Crystal & Symmetry & System & experimental value & Functional & Remark & ΔHf [eV atom⁻¹] \\
\hline
monoclinic Sn3Ge5S3Se5 & Pm & - & - & r2SCAN & doubtful: it includes the strain energy of another functional's geometry & -0.29 \\
CoCu & C2/m & - & - & PET-OMat-S (machine-learned potential) & - & 0.17 \\
monoclinic Ti2MoWS8 & Pm & - & - & optB88-vdW & doubtful: it includes the strain energy of another functional's geometry & -1.22 \\
monoclinic MoSeTe & P21/m & - & - & PBE+D3(BJ) & - & -0.44 \\
InGa3PAs2Sb & Pmm2 & - & - & MACE-MPA-0 (machine-learned potential) & - & -0.28 \\
chalcopyrite AgGaSe2 & - & - & formation enthalpy = -239.4 kJ/mol (298 K, EMF) & SevenNet-l3i5 (machine-learned potential) & - & -0.45 \\
3R-NbSe2 & R3m & two-dimensional structure, thickness 1 layer & - & PET-MAD-S 1.6 (machine-learned potential) & doubtful: it includes the strain energy of another functional's geometry & -0.96 \\
3R-WS2 & R3m & sheet, 1 layer & - & PBE & doubtful: it includes the strain energy of another functional's geometry & -0.90 \\
tetragonal PbSnO2 & P4mm & - & - & LDA & doubtful: it includes the strain energy of another functional's geometry & -1.42 \\
cuprite Cu2O & - & - & formation enthalpy = -170.7 kJ/mol (cuprite, 298.15 K) & PBEsol & - & -0.41 \\
RbAuO2 & Cmcm & - & - & SevenNet-l3i5+D3(BJ) (machine-learned potential) & doubtful: it relaxed to a cell whose proportions differ from the given one's by over 8% & -0.79 \\
orthorhombic CuIn4 & Ccce & - & - & LDA & doubtful: it includes the strain energy of another functional's geometry & -0.01 \\
PbGeTi2O6 & I4mm & - & - & r2SCAN & - & -2.49 \\
orthorhombic AuTe2I & Pmma & - & - & PET-OMAD-S (machine-learned potential) & - & -0.15 \\
orthorhombic Sn2PbS2Se & Cmcm & - & - & r2SCAN+rVV10 & - & -0.54 \\
NiPt & P-6m2 & - & NiPt (P4/mmm): formation enthalpy = -19 kJ/mol (298 K, calorimetry) & AM05 & doubtful: it includes the strain energy of another functional's geometry & 0.00 \\
orthorhombic Ni2AlAs & Pmn21 & - & - & PET-OMat-S (machine-learned potential) & - & -0.40 \\
rhombohedral GeSb2Se2Te2 & R-3m & - & - & LDA & - & -0.05 \\
orthorhombic MgZnSiO4 & Imma & - & - & PBE & - & -2.34 \\
rhombohedral CuAlTi2O6 & R3 & - & - & PBE & - & -2.54 \\
MgZnGe2O6 & R3 & - & - & SevenNet-l3i5 (machine-learned potential) & - & -1.84 \\
orthorhombic Pt2CoNi5 & Immm & - & - & MACE-MPA-0 (machine-learned potential) & - & -0.03 \\
tetragonal MgSn2PbO4 & I4mm & - & - & PBE+D3(BJ) & - & -1.54 \\
monoclinic WMoGe2Si2 & C2/m & - & - & PET-OMat-S (machine-learned potential) & - & -0.18 \\